{"compound": "TaW2MoSe8", "space_group": "P3m1, trigonal", "system": "-1.2% isotropic strain within the (0001) plane", "method": "LDA", "density of states within about 0.4 eV of the Fermi level [states/eV per atom]": 0.206}
{"compound": "epsilon-iron monosilicide", "space_group": "P2_13, cubic", "system": "-1% isotropic strain within the (111) plane", "method": "GW (G0W0 from PBE)", "calculated smallest direct gap [eV]": 0.286, "experimental value": "unstrained FeSi (cubic FeSi (B20), P213): smallest direct gap = 0.07 eV (single crystal, 7 K, spectroscopic ellipsometry)"}
{"compound": "titanium orthosilicate", "space_group": "Cmmm, orthorhombic", "method": "revTPSS", "mean electron mass [electron masses]": 0.82}
{"compound": "rutile titanium(IV) oxide", "space_group": "P4_2/mnm, tetragonal", "system": "uniaxial [001] strain of -1.6%", "method": "PBE+D3(BJ)-ATM", "lowest optical phonon at the zone centre (negative if imaginary) [cm⁻¹]": 73.98, "mean electronic relative permittivity": 7.729, "long-wavelength refractive index (mean over directions)": 2.780, "experimental value": "unstrained TiO2 (rutile, P42/mnm): electronic permittivity = 7.37 (weighted mean over directions), refractive index = 2.7 (visible)"}
{"compound": "SrMnSiO4", "space_group": "P2_12_12_1, orthorhombic", "method": "r2SCAN", "net moment [μB per atom]": 0.00}
{"compound": "4H-carborundum", "system": "-1.2% isotropic strain within the (0001) plane", "method": "HSE06@PBE", "calculated band gap [eV]": 3.10, "experimental value": "unstrained SiC (4H, P63mc): band gap = 3.2 eV (300 K)"}
{"compound": "GeSSe", "system": "2D slab", "method": "PBE", "lowest optical phonon at the zone centre (negative if imaginary) [cm⁻¹]": 126.7}
{"compound": "WSeTe", "system": "sheet", "method": "HSE06", "remark": "doubtful", "electron affinity [eV]": 3.12}
{"compound": "Ni3In2PBr", "space_group": "R3m, rhombohedral", "system": "-2% isotropic strain within the (0001) plane", "method": "WC", "density of states within about 0.2 eV of the Fermi level [states/eV per atom]": 0.469}
{"compound": "K2BaMgP2O8", "space_group": "P-3m1", "system": "-1.5% biaxial strain in the (0001) plane, other dimensions held", "method": "HSE06@PBE", "calculated smallest direct gap [eV]": 7.671}
{"compound": "Nb3TaO8", "space_group": "C222, orthorhombic", "system": "under 4 GPa", "method": "PBE", "remark": "doubtful: the average over energy may be far from the value at the Fermi level itself, and can even change the other way", "density of states within about 0.4 eV of the Fermi level [states/eV per atom]": 0.199}
{"compound": "InGa4P2Sb3", "space_group": "R3m, rhombohedral", "system": "-0.75% isotropic strain within the (0001) plane", "method": "PET-OMat-S (machine-learned potential)", "energy relative to the unstrained cell [meV/atom]": 1.078, "mean in-plane stress, positive in tension [GPa]": -0.873}
{"compound": "KYS2", "space_group": "R-3m, rhombohedral", "system": "under 1 GPa", "method": "CHGNet 0.3.0+D3(BJ) (machine-learned potential)", "lowest optical phonon at the zone centre (negative if imaginary) [cm⁻¹]": 94.81}
{"compound": "Fe2CoPt", "space_group": "P2/m", "method": "r2SCAN", "calculated band gap [eV]": 0.00}
{"compound": "Cd3HgZnTe5", "space_group": "Cm, monoclinic", "method": "PBEsol", "transverse speed of sound in a polycrystal [km/s]": 1.578, "elastic Debye temperature [K]": 164.7}
{"compound": "WS2", "system": "sheet, +0.5% biaxial strain in its plane", "method": "GFN1-xTB (tight binding)", "calculated band gap [eV]": 2.07}
{"compound": "Na2TaAsO6", "space_group": "R-3, rhombohedral", "method": "LDA", "calculated smallest direct gap [eV]": 2.217}
{"compound": "Zr3TiO8", "space_group": "C222, orthorhombic", "system": "-2.25% isotropic strain within the (100) plane", "method": "PBE+U", "remark": "doubtful: it includes the strain energy of another functional's geometry", "energy relative to the unstrained cell [meV/atom]": 15.36}
{"compound": "IrNiRuSi6", "space_group": "Imm2, orthorhombic", "method": "PBEsol", "density of states within about 0.2 eV of the Fermi level [states/eV per atom]": 0.354}
{"compound": "WMoO6", "space_group": "P2_1/m, monoclinic", "system": "-0.75% isotropic strain within the (001) plane", "method": "rev-vdW-DF2", "longest distance from O to its first shell of neighbours [Å]": 2.000, "strain normal to the (001) plane [%]": 1.259}
{"compound": "EuCu2GeS4", "space_group": "P3_121, trigonal", "method": "PBE+U", "lattice constant a [Å]": 6.181, "lattice constant c [Å]": 15.30}
{"compound": "Hf3Mo3C2N4", "space_group": "P-3m1", "system": "at 20 GPa", "method": "r²SCAN+rVV10+SOC", "density of states within about 0.4 eV of the Fermi level [states/eV per atom]": 0.392}
{"compound": "Cu6SbAsSe8", "space_group": "Amm2, orthorhombic", "system": "+0.75% isotropic strain within the (001) plane", "method": "PBEsol", "volume [Å³ per atom]": 21.7}
{"compound": "SrSnTi2Se6", "space_group": "P4/mmm, tetragonal", "system": "under 3 GPa", "method": "PBE", "remark": "doubtful", "density of states within about 0.2 eV of the Fermi level [states/eV per atom]": 0.352}
{"compound": "stannic sulfide", "system": "2D slab", "method": "PBEsol", "calculated smallest direct gap [eV]": 1.743}
{"compound": "RuIr3GeSi3", "space_group": "R3, rhombohedral", "method": "r2SCAN", "density of states within about 0.2 eV of the Fermi level [states/eV per atom]": 0.537}
{"compound": "CoRuAl2", "space_group": "P4/mmm", "system": "-3% uniaxial strain along [001]", "method": "PBE", "density of states within about 0.2 eV of the Fermi level [states/eV per atom]": 0.629, "mean Fermi velocity [10⁵ m/s]": 3.511, "energy relative to the unstrained cell [meV/atom]": 9.444, "uniaxial stress, positive in tension [GPa]": -7.913}
{"compound": "R8 elemental silicon", "space_group": "R-3, rhombohedral", "method": "MACE-MPA-0 (machine-learned potential)", "remark": "doubtful: this method may have relaxed the cell to another structure than the given one", "volume [Å³ per atom]": 18.4, "experimental value": "Si (Fd-3m): volume = 20.02 Å³/atom (298 K, diffraction)"}
{"compound": "Sn5S3Te2", "space_group": "R-3m, rhombohedral", "system": "lattice fixed to that of Pb5S3Te2", "method": "PBEsol", "mean distance to the nearest neighbour [Å]": 3.034, "mean distance from the Sn site to its 6 nearest neighbours [Å]": 3.060}
{"compound": "IrCu", "space_group": "R-3m, rhombohedral", "system": "initialized in the CuPt-type phase", "method": "RPBE", "density of states within about 0.2 eV of the Fermi level [states/eV per atom]": 1.254, "mean Fermi velocity [10⁵ m/s]": 3.353}
{"compound": "PtPdGeSi", "space_group": "Pmn2_1, orthorhombic", "method": "MACE-MPA-0 (machine-learned potential)", "volume [Å³ per atom]": 15.7}
{"compound": "Al3InSb2As2", "space_group": "Pmm2, orthorhombic", "method": "SevenNet-l3i5 (machine-learned potential)", "volume [Å³ per atom]": 28.5}